Calculated properties

1. hexagonal GaNb4C2P (No. 187): DFT-r2SCAN volume 14.1 Å³ per atom
2. monoclinic NiCs2P2S6 (No. 14): DFT-r2SCAN lattice constant a 5.956 Å, lattice constant b 12.87 Å, lattice constant c 9.473 Å; vs experiment: a = 5.957 Å (single crystal, single-crystal X-ray diffraction, on the paper's own axes)
3. Sn2Te3 (R-3m): r²SCAN+rVV10 density of states within about 0.4 eV of the Fermi level 0.439 states/eV per atom
4. trigonal GaInAsSb (No. 156), lead incorporated on the indium sublattice, 1/9 substitution: SCAN+rVV10 (remark: doubtful: it includes the strain energy of another functional's geometry) substitution energy 1.12 eV